AuSnAs (gold tin arsenide) (space group Cc, No. 9) by HSE06 -> computed least direct gap 0.35 eV
Ba(BF₄)₂ (space group C2/m, No. 12) by HSE06 -> computed least direct gap 10.64 eV
BiBrCl2 (space group Immm) by HSE06 -> computed least direct gap 2.34 eV
RbLiSnO2 (space group C2/m) by HSE06 -> computed least direct gap 3.11 eV
post-perovskite CaPtO₃ by HSE06 -> computed least direct gap 3.26 eV, density 8.29 g/cm³, energy above competing phases 12 meV/atom
CaPbS₂ (calcium lead sulfide) (space group R3̄m, No. 166) by r2SCAN -> computed least direct gap 2.15 eV
LuRh₃O₆ (lutetium rhodium oxide) (space group C2/m, No. 12) by r2SCAN -> computed least direct gap 1.81 eV
LiCeBr4F (space group I-4) by HSE06 -> computed least direct gap 2.32 eV
TaCN₃ (space group R3̄c, No. 167) by HSE06 -> computed least direct gap 1.43 eV, density 8.14 g/cm³, energy above competing phases 294 meV/atom
LiSCN (space group Amm2, No. 38) by r2SCAN+rVV10 -> computed least direct gap 3.29 eV
AgCrTiS4 (space group P2/m) by HSE06 -> computed least direct gap 0.65 eV
Sr₂Cd₂P₂Te (space group R3̄m, No. 166) by HSE06 -> computed least direct gap 1.56 eV
MgHgBr2 (space group R-3m) by HSE06 -> computed least direct gap 3.29 eV
Bi2IBr (space group C2/m) by HSE06 -> computed least direct gap 1.03 eV; vs experiment: BiBr0.5I0.5 (alloy, C2/m): band gap = 0.1 eV (77 K, laser ARPES on cleaved)
GeSiO₃ (space group R3̄, No. 148) by HSE06 -> computed least direct gap 4.83 eV
α-BaZn₂As₂ (space group Pnma, No. 62) by HSE06 -> computed least direct gap 0.82 eV, density 5.93 g/cm³
defect chalcopyrite CdGa₂S₄ by HSE06 -> computed least direct gap 3.30 eV; vs experiment: smallest direct gap = 3.44 eV (direct, optical absorption)
BaSrSiSe₄ (space group P2₁, No. 4) by HSE06 -> computed least direct gap 3.36 eV
Rb₂TlPb₃F₉ (rubidium thallium lead fluoride) (space group P3c1, No. 158) by HSE06 -> computed least direct gap 5.46 eV, computed band gap with spin-orbit coupling 4.66 eV
PbBr₂ (lead bromide) (space group P6̄2m, No. 189) by HSE06 -> computed least direct gap 3.33 eV; vs experiment: PbBr2 (Pnma): optical gap = 3.93 eV (8 K, two-photon excitation spectroscopy)
LiSi₂N₃ (space group Cmc2₁, No. 36) by HSE06 -> computed least direct gap 6.98 eV
GaSeBr (space group P3m1) by HSE06 -> computed least direct gap 2.61 eV
IrTeI (space group P2₁/m, No. 11) by optB88-vdW -> computed least direct gap 0.71 eV
SrBC₃N₃ (space group R3̄c, No. 167) by HSE06 -> computed least direct gap 2.89 eV